DFT results

DFT (PBEsol) gives Cr2TiTaN4 (Cm, no. 8) a mean density of states in a window of roughly ±0.4 eV centred on EF of 0.408 states/eV per atom.
PET-MAD-S 1.6+D3(BJ) (machine-learned potential) gives HfS3 (Cmcm, no. 63) (+2% isotropic strain within the (010) plane) an average volume per atom of 21 A^3/atom.
DD-PBE0 predicts that H8TiP2F6 (P-3m1, no. 164) has a calculated minimum direct band gap of 9.634 eV.
DFT (r2SCAN) predicts that Cu2ZnGeS4 (Ama2) has a median ħω of optical transitions of 4.928 eV.
r²SCAN+SOC predicts that CMn2 (P-3m1, no. 164) has a magnetic moment per atom of 1.7 μ_B/atom.
MS-PBEl gives Ba3Cr2O8 (R-3m, no. 166) (+2.25% isotropic strain within the (10-10) plane) (remark: doubtful: the cells may differ in a second way, such as a distortion that only some of them made, so their differences needn't come from the stated change) a largest local spin magnetic moment μ_spin of 0.896 μB.
r²SCAN+rVV10 gives Ge3Bi2Te6 (R-3m) (+3.6% shear strain between [1-100] and [0001]) a mean distance to the closest neighbouring atom of 2.991 Å, a minimum first-shell coordination distance d_min of Te of 2.958 Å and a first-shell Te bond distance (max.) of 3.262 Å.
As measured, PdCu4 (P42/m) has a = 5.826, c = 7.328 Å (diffraction). DFT (PBEsol) predicts that PdCu4 (P42/m) has a unit-cell edge length a of 5.807 Å, a lattice constant c of 7.157 Å, a D_calc of 9.924 g cm⁻³ and a mean distance to the closest neighbouring atom of 2.525 Å.